Simulation summary

Within DFT-r2SCAN, W2CoAl3 in R-3m, No. 166 is found to have a density of states within about 0.2 eV of the Fermi level of 0.280 states/eV per atom.
Within optB86b-vdW, Ti6O in P-31m, No. 162 ((11-20)-plane biaxial strain: -3.6%) is found to have a density of states within about 0.2 eV of the Fermi level of 0.849 states/eV per atom.
Within PET-OMAD-S (machine-learned potential), Sn3Ge6C in R3m, No. 160 is found to have a shear modulus (Hill average) of 20.85 GPa, a Young's modulus (Hill average) of 55.68 GPa, an elastic constant C11 of 73.65 GPa, an elastic constant C12 of 38.20 GPa, an elastic constant C13 of 46.31 GPa and an elastic constant C33 of 114.0 GPa.
pyrite-type SiN2 ((001)-plane biaxial strain: -2.4%) was studied in DFT-r2SCAN (remark: doubtful), where its hole mass (harmonic mean over directions) equals 0.717 m_e.
antiperovskite Sr3SnO in Pm-3m, No. 221 was studied in DFT-r2SCAN, where its formation energy equals -1.71 eV/atom.
Within DFT-PBEsol, ordered Mg0.75Cd0.25F2 in Cmmm, No. 65 (+3% equibiaxial strain in (100), other strain components zero) is found to have an energy relative to the unstrained cell of 13.18 meV/atom and a mean in-plane stress, positive in tension of 6.175 GPa.
Experiment gives C8H7Cl4N2O2 (P21/m) a volume of 11.99 Å³/atom (100 K, diffraction). Within rVV10, C8H7Cl4N2O2 in P21/m, No. 11 is found to have a volume of 11.7 Å³/atom.
Mn6FeAlO2 in Fm-3m, No. 225 was studied in PBEsol+SOC, where its magnetic moment equals 2.09 μB/atom.
Within DD-r2SCANH, ScInAl2N4 in Cmmm (at 1.5 GPa) is found to have a calculated smallest direct gap of 4.111 eV.
Within rVV10, C14H6Br2O2 in P-1, No. 2 is found to have an electron effective mass of 3.85 m_e.
Within AM05, TaCoNi2 in P4/mmm, No. 123 is found to have a volume of 11.7 Å³/atom.
Mn2Al2Si in P-3m1, No. 164 was studied in mBEEF, where its magnetic moment equals 0.93 μB/atom.
Within r2SCAN+D3(BJ), TiMo3Se6Te2 in Imm2, No. 44 ((010)-plane biaxial strain: +2.25%) is found to have a lattice constant a of 3.468 Å, a lattice constant b of 25.93 Å, a lattice constant c of 6.051 Å, a density of 6.500 g/cm³, a mean distance to the nearest neighbour of 2.579 Å and a shortest distance from Ti to its first shell of neighbours of 2.557 Å.
As measured, unstrained Cr3C2 (Pnma) has a volume of 9.02 Å³/atom (diffraction). Within DFT-r2SCAN, Cr3C2 (chrome carbide) in Cmcm, No. 63 ([010] axis strained uniaxially by -1.2%) is found to have a volume of 8.8 Å³/atom.
ZrNb2MoSi4 in R-3m, No. 166 was studied in DFT-r2SCAN, where its density equals 5.854 g/cm³, its mean distance to the nearest neighbour equals 2.561 Å, its lattice constant a equals 3.699 Å, its lattice constant c equals 34.86 Å and its mean distance from the Si site to its 6 nearest neighbours equals 2.585 Å.
In experiments on ZnO (P63mc), the electron mass is 0.27 m_e (mean value). Within TASK, ZnO (zinc oxide) in P3m1, No. 156 is found to have an electron effective mass of 0.25 m_e.
Within DFT-HSE06, BaPbSe3 in I4/mcm, No. 140 (remark: doubtful: it includes the strain energy of another functional's geometry) is found to have a formation energy of -1.06 eV/atom.
Within vdW-DF-cx, KCrF2Cl2 in P4/mmm, No. 123 (remark: not the ground state) is found to have a magnetic moment of 0.50 μB/atom.
Fe2CoPt2Ni3 in Pmmm (-0.75% uniaxial strain along [100]) was studied in DFT-PBEsol, where its magnetic moment equals 1.29 μB/atom.
AuIn in Pnma (+3.6% uniaxial strain along [100]) was studied in r2SCAN+SOC, where its density of states within about 0.2 eV of the Fermi level equals 0.310 states/eV per atom and its uniaxial stress, positive in tension equals 0.642 GPa.
MgMoN2 in P63/mmc, No. 194 ((0001)-plane biaxial strain: +1.5%) was studied in optB88-vdW, where its electron effective mass equals 0.58 m_e.
Within DFT-PBEsol, ordered Ge0.5Si0.5O2 in Cmmm, No. 65 (same cell size and shape as SnSiO4) (remark: doubtful) is found to have a mean electronic relative permittivity of 4.658 and a long-wavelength refractive index (mean over directions) of 2.158.
Pb2GeO4 (lead orthogermanate) in I4/mmm, No. 139 was studied in mBJ, where its onset of strong absorption (10 per μm) equals 3.728 eV, its reflectance at 589 nm equals 16.61 %, its refractive index at 589 nm equals 2.376, its extinction coefficient at 589 nm equals 0.000, its refractive index at 193 nm equals 2.622 and its extinction coefficient at 193 nm equals 1.327.
MgCu2F12 in P-4m2 (at 1 GPa) was studied in rev-vdW-DF2, where its volume equals 12.9 Å³/atom.